| Compound | Symmetry | Case | Theory | Remark | Result | lab value |
|---|---|---|---|---|---|---|
| rock-salt ZnO (001) surface | - | slab thickness = 10.8 Å | HSE06@PBE | - | calculated Eg (direct) 3.440 eV | bulk ZnO (wurtzite, P63mc): band gap 3.38 eV |
| NbVC2 (11-20) surface | P-6m2 | slab thickness = 5.9 Å | PET-OMat-S (machine-learned potential) | - | surface energy 2.34 J m-2 | - |
| MoCaBa2O6 | I4/m | Mo_i (q = 0) center, 30-atom simulation cell | DFT-PBE | doubtful | net spin magnetisation per cell 0.125 Bohr magnetons; largest single-site spin moment (m_max) 0.641 Bohr magnetons | - |
| InGaO3 | R-3 | (0001) surface, 18.8 Å film | MACE-MPA-0 (machine-learned potential) | - | surface energy 1.20 J m-2 | - |
| Ga6In6As2PSb9 | P1 | - | PET-MAD-S 1.6+D3(BJ) (machine-learned potential) | - | atomic volume 29.5 Å^3/atom | - |
| CrB-type YSi | Cmcm | - | DFT-PBE | - | heat of formation -0.87 eV atom⁻¹ | formation enthalpy -135 kJ/mol (298 K) |
| LaB6 (111) surface | Pm-3m | slab thickness = 4.8 Å | DFT (LDA) | doubtful: it includes the strain energy of another functional's geometry | surface energy 2.02 J m-2 | - |
| As2Se3 | C2/m | two-dimensional (2D) nanosheet, 4L | HSE03 | doubtful: the step to a band edge, which was taken from another method's bands, may not hold here | calculated band gap 0.93 eV | bulk As2Se3 (amorphous): optical gap 1.8 eV (bulk glass) |
| HgCdSTe (11-20) surface | R3m | slab thickness = 4.5 Å | DFT (r2SCAN) | - | electron affinity 3.82 eV | - |
| Al2CTe | R3m | H_i (q = 0) center, 28-atom simulation cell | vdW-DF | - | calculated energy of the lowest unoccupied state relative to the highest occupied state 0.000 eV | - |
| CuAl3 | Pm-3m | - | DFT (LDA) | - | electronic density of states near the Fermi level (within about 0.4 eV) 0.348 states/eV per atom | - |
| Rb3KSeS4 | R3m | - | MACE-MPA-0 (machine-learned potential) | - | ΘD (elastic) 152.5 K | - |